{"compound": "SnPb3Se2Te2", "space_group": "Pm", "method": "SevenNet-0 (machine-learned potential)", "volume per atom [Å³/atom]": 32.6}
{"compound": "fcc metallic rhodium", "method": "PBE", "C44 [GPa]": 185.8, "polycrystalline Poisson's ratio ν (Hill average)": 0.253, "longitudinal acoustic velocity (polycrystalline average) [km s⁻¹]": 6.237, "aggregate shear-wave velocity V_S [km s⁻¹]": 3.588, "Debye temperature Θ_D from the average sound velocity [K]": 489.6, "experiment": "C44 184 GPa (single crystal), Poisson's ratio 0.27, longitudinal speed of sound 6190 m/s (fcc, 293 K), transverse speed of sound 3470 m/s, Debye temperature 480 K (low-temperature value)"}
{"compound": "KTaS3", "space_group": "R3m", "method": "r2SCAN", "ΔE_f [eV/atom]": -1.20}
{"compound": "NaTl-type lithium aluminide", "system": "at 8 GPa", "method": "r2SCAN", "unit-cell edge length a [Å]": 6.073, "theoretical density [g/cm³]": 2.012, "⟨d_NN⟩ [Å]": 2.630, "smallest first-neighbour distance of aluminum [Å]": 2.630, "longest Al–neighbour distance in the first coordination sphere [Å]": 2.630, "volume change [%]": -11.64, "experiment": "LiAl (δ, cubic, Fd-3m) at ambient pressure: density 1.725 g/cm³; LiAl (Fd-3m) at ambient pressure: a = 6.36 Å"}